Simulation summary

Cd2SeTe in R3m by PBE0 => calculated electronic band gap 1.73 eV
LiPdGa6 in P4/mmm, no. 123 by DFT (PBE) => formation energy per atom -0.25 eV atom⁻¹
Sr2IrCoO6 in I4/m by optB88-vdW => magnetic moment per atom 0.55 μ_B/atom
ordered GaSe0.5S0.5 in P-6m2, no. 187 by PET-MAD-S 1.6+D3(BJ) (machine-learned potential) => formation energy per atom -0.76 eV atom⁻¹
ordered Mg0.5Cd0.25Zn0.25S in Cm, no. 8 by DFT (PBEsol) (remark: doubtful: it includes the strain energy of another functional's geometry) => formation energy per atom -1.05 eV atom⁻¹
half-Heusler TiPtGe in F-43m, no. 216 by rSCAN => polycrystalline shear modulus in the Voigt-Reuss-Hill approximation 75.22 GPa, aggregate Young's modulus Y (VRH) 196.8 GPa, elastic tensor component C11 226.3 GPa, elastic tensor component C12 143.4 GPa, elastic tensor component C44 112.1 GPa
TiMo3Se8 in Imm2 by r²SCAN+rVV10 => DOS within ~0.4 eV of E_F 0.327 states/eV per atom
Cd3STe2 in Cm, no. 8, +1.2% biaxial strain in the (001) plane by Stillinger-Weber (force field) => volume 31.2 Å³ per atom
Mn3S4 in Fd-3m, no. 227 by DFT-LDA (remark: not the ground state) => DOS within ~0.4 eV of E_F 0.703 states/eV per atom, near-E_F spin polarization -61.52 %, maximum spin magnetic moment on a single atom 3.882 μB
ordered SrHf0.5Ti0.5O3 in I4/m, no. 87, -1.5% biaxial strain in the (001) plane by DFT (PBEsol) => volume 12.4 Å³ per atom
Ca3Cu2O4Cl2 in I4/mmm, +1% biaxial strain in the (001) plane, other dimensions held by MACE-MPA-0 (machine-learned potential) => strain energy 2.440 meV atom⁻¹, average in-plane normal stress (+ tensile, − compressive) 2.549 GPa
ilmenite-type CdSnO3 by HSE06@PBE => calculated minimum vertical band gap 2.788 eV [lab value: band gap = 3.07 eV (ilmenite)]
GaTe, 2D form, +1.5% uniaxial strain along a shortest lattice vector, other dimensions held by rSCAN => E_vac − E_CBM 3.86 eV
PtTe2, 2D form by DFT (PBE) => mean in-plane stiffness (2D Young's modulus) 60.24 N/m
K6CTe in P-6m2, no. 187 by DFT (PBEsol) => mass density 2.047 g/cc, average nearest-neighbor distance 3.174 Å, lattice constant a 5.850 Å, length of lattice vector c 10.24 Å, ⟨d⟩ from the Te site to its 5 NNs 3.426 Å
HfSnO4 in P21212, no. 18 by DFT (r2SCAN) => calculated minimum vertical band gap 3.808 eV
Cu4GaVO8 in I-4m2, no. 119 by DFT-LDA => calculated electronic band gap 0.00 eV
HfPtS2Se2 in Pm, no. 6, -3% uniaxial strain along [010] by SevenNet-0+D3(BJ) (machine-learned potential) => volume 20.3 Å³ per atom
KMnS2 in C2/c, no. 15, -0.8% uniaxial strain along [100] by DFT (PBEsol) (remark: doubtful: the gap is so narrow that the bands may be crossed or inverted) => calculated electronic band gap 0.14 eV
zinc-blende GaAs in F-43m by GW (G0W0 from PBE) => calculated minimum vertical band gap 1.356 eV [lab value: band gap = 1.42 eV (zincblende, 300 K, modulated photoreflectance)]
BAlN2 in P-4m2, no. 115 by DFT (PBE) => polycrystalline shear modulus in the Voigt-Reuss-Hill approximation 177.5 GPa, aggregate Young's modulus Y (VRH) 433.1 GPa, elastic tensor component C11 545.0 GPa, elastic tensor component C12 40.95 GPa, elastic tensor component C13 162.6 GPa
ordered ZnS0.5Se0.5 in P-4m2, no. 115 by r²SCAN+D3(BJ)-ATM => volume 20.9 Å³ per atom
TiTaCo6 in P4/mmm, no. 123, +2.4% uniaxial strain along [100] by DFT-LDA => length of lattice vector c 6.975 Å, mass density 10.96 g/cc, average nearest-neighbor distance 2.458 Å, min. Ti–1NN distance 2.445 Å, maximum distance from Ti to its first-shell neighbors 2.516 Å, ⟨ε_⊥⟩ -0.813 %
Pt5InAs in P4/mmm by DFT (PBEsol) => DOS within ~0.2 eV of E_F 0.168 states/eV per atom
wurtzite CdSe, +1.6% biaxial strain in the (0001) plane by PW91 => lowest Γ-point phonon frequency excluding acoustic modes (imaginary reported as negative) 30.30 1/cm
PtS2 in P-3m1, -1.6% uniaxial strain along [1-100] by PBE+D3(BJ) (remark: without LO-TO splitting) => highest-frequency Γ mode without LO–TO splitting 334 1/cm [lab value: PtS2 (P-3m1): highest zone-centre phonon = 343 cm⁻¹ (film, Raman)]
Li2CoMn3O8 in R3m, -0.5% biaxial strain in the (0001) plane by SevenNet-0 (machine-learned potential) => strain energy 0.372 meV atom⁻¹, average in-plane normal stress (+ tensile, − compressive) -1.173 GPa
ordered In0.5Ga0.5N in R3m, no. 160, -0.5% uniaxial strain along [0001] by DFT (PBEsol) => ⟨ε_⊥⟩ 0.122 %
MgI2O6 in P21, no. 4, +6.75% shear strain between [010] and [001] by MACE-MPA-0+D3(BJ) (machine-learned potential) => strain energy 6.852 meV atom⁻¹, τ_shear 2.217 GPa
Mg3STe2 in P3m1, no. 156 by LDA+SOC => conduction-band effective mass 0.20 m0
GdYN2 in P-6m2, no. 187, at 5 GPa by DFT (r2SCAN) => maximum spin magnetic moment on a single atom 6.764 μB
L21 NbRu2Al by DFT (r2SCAN) => volume 14.6 Å³ per atom [lab value: volume = 14.43 Å³/atom (diffraction)]